First-principles data

Compound, Space group, Case, Functional, Remark, Result, experimental value
tetragonal Si2W, I4/mmm, "aluminum substituting for silicon (Al_Si), 1 in 18", GGA-PBE, doubtful, density of states within about 0.4 eV of the Fermi level 0.163 states/eV per atom, -
monoclinic Pb4Se3Te, C2/m, "(100) surface, 7.1 Å film", GGA-PBEsol, -, ionization potential 5.16 eV, -
YbTlSSe, R3m, "neutral Tl vacancy, 28-atom cell", GGA-PBEsol, -, density of states within about 0.4 eV of the Fermi level 1.443 states/eV per atom, -
monoclinic Mo3SSe7W, Cm, "isolated sheet, 1 layer", GGA-PBE, doubtful, ionization potential 5.44 eV, -
β-InSe, -, -, PBE+D3(BJ), -, lattice constant a 4.031 Å; lattice constant c 16.88 Å, "a = 4, c = 16.62 Å (β, exfoliated flakes, X-ray diffraction)"
B2 AlRu, Pm-3m, -, r²SCAN, -, volume 13.3 Å³/atom, volume = 13.39 Å³/atom (diffraction)
tetragonal Cd2STe, P-4m2, -, LDA, -, energy of mixing from CdS and CdTe in the F-43m structure 38.29 meV/atom, -
zinc-blende GaP, -, "(110) surface, 11.5 Å film", RPBE, -, electron affinity 4.00 eV, "electron affinity = 3.45 eV (single crystal, (110) face, cleaved surface, approximate preliminary value, photoemission)"